LiCuCdGeS₄ (I4̄) | the study of doping limits (r2SCAN, against HSE06's band edges) | E_pin(p-type) − E_VBM 0.81 eV | n-type doping limit below the conduction band minimum 0.88 eV | min(n-type doping limit below CBM, p-type doping limit above VBM) 0.81 eV
RbCu2TaS4 (C2/m), (110) surface | r2SCAN | surface formation energy 0.27 J m-2
titanium indium nitride Ti₃In₂N (R3m) | r2SCAN (remark: the magnetic order is undecided) | largest atom-resolved magnetic moment 0.59 Bohr magnetons | magnetisation μ0M 0.00 T | absolute value of the spin polarization at EF 0.00 % | energy gain of the FM state over the most stable alternative spin configuration -4 meV per magnetic atom
HfF₄ (hafnium(IV) fluoride) (R3m) | r2SCAN+rVV10 | cell volume per atom 12.3 Å3/atom [experiment: HfF4 (C2/c): volume 11.89 Å³/atom (diffraction)]
zirconium titanium nitride Zr₂TiN₄ (Pnma) | r2SCAN | E_f -1.72 eV per atom
aluminum hafnium oxide Al₂HfO₅ (Cmcm) | HSEsol | calculated minimum vertical gap between the valence and conduction bands 6.82 eV | ρ 5.98 g/cm3 | decomposition energy (negative if stable) 105 meV atom⁻¹
CsK2TaSe4 (Ama2) | r2SCAN+rVV10 | net spin moment 0.00 μ_B/atom
Y₂VO₄(PO₄) (I4̄m2) | r2SCAN | E_f -3.29 eV per atom
NaSr3SbO6 (R-3c) | r2SCAN | bulk elastic modulus 99 GPa
Cd₆Te₅S (P3m1), start: r²SCAN | GW (G0W0@r2SCAN) | calculated band gap Eg 1.40 eV
cesium yttrium titanium oxide Cs₂Y₂Ti₃O₁₀ (P2₁/c), (1 0 0) face | r2SCAN+U+rVV10 | surface formation energy 0.18 J m-2
Ca(BF₄)₂ (calcium tetrafluoroborate) (P4/nnc) | r2SCAN | net spin moment 0.00 μ_B/atom